DFT results

When sodium aluminum selenide (NaAlSe<sub>2</sub>) in P-3m1, #164 is calculated with MS2, the calculated smallest direct gap is 2.891 eV.

We ran PBEsol0+SOC on CsBiSTe in R3m, #160 and found that its calculated smallest direct gap is 1.722 eV, its polycrystalline shear modulus in the Voigt-Reuss-Hill approximation is 14.67 GPa, its aggregate Young's modulus Y (VRH) is 38.41 GPa, its elastic modulus C<sub>11</sub> is 50.66 GPa, its elastic modulus C<sub>12</sub> is 25.24 GPa and its elastic modulus C<sub>13</sub> is 22.82 GPa.

When thallium titanium bromide (Tl<sub>2</sub>TiBr<sub>6</sub>) in C2/m, #12 is calculated with WC, the calculated smallest direct gap is 1.436 eV.

We ran DD-r²SCANH on cesium calcium cadmium selenide (Cs<sub>2</sub>CaCd<sub>2</sub>Se<sub>4</sub>) in C2/m, #12 ((010)-plane biaxial strain: -2%) and found that its calculated smallest direct gap is 3.127 eV.

When Li<sub>2</sub>GaAlSe<sub>2</sub>S<sub>2</sub> in C2, #5 is calculated with HSE06, the calculated smallest direct gap is 3.208 eV.

We ran mTASK on Janus SnSSe in P3m1 (+1% uniaxial strain along [11-20]) and found that its calculated smallest direct gap is 2.365 eV.

Experiment gives LiF (Fm-3m) a band gap of 14.2 eV. When LiF in P63/mmc is calculated with r²SCAN, the calculated smallest direct gap is 8.694 eV.

Measurements on unstrained Ba3Lu4O9 (R3) find a band gap of 5.64 eV (powder, diffuse reflectance). We ran HSE06 on barium lutetium oxide (Ba<sub>3</sub>Lu<sub>4</sub>O<sub>9</sub>) in R32, #155 ((0001)-plane biaxial strain: +2%) and found that its calculated smallest direct gap is 4.546 eV.

When Sr<sub>2</sub>AuO<sub>2</sub>Br in R-3m, #166 is calculated with LAK, the calculated smallest direct gap is 3.023 eV.

When NaCsSeO<sub>4</sub> in I-4, #82 is calculated with HSE06, the calculated smallest direct gap is 5.788 eV.

When TlGeI<sub>3</sub> in R-3, #148 is calculated with HSE06, the calculated smallest direct gap is 3.371 eV, the direction-averaged hole mass m<sub>h</sub> (harmonic mean) is 0.697 m0, the elastic modulus C<sub>11</sub> is 5.50 GPa, the elastic modulus C<sub>12</sub> is 4.14 GPa, the elastic modulus C<sub>13</sub> is 3.78 GPa and the elastic modulus C<sub>33</sub> is 8.40 GPa.

We ran HSE06 on Al<sub>2</sub>PSb in R3m, #160 (2 GPa) and found that its calculated smallest direct gap is 1.264 eV.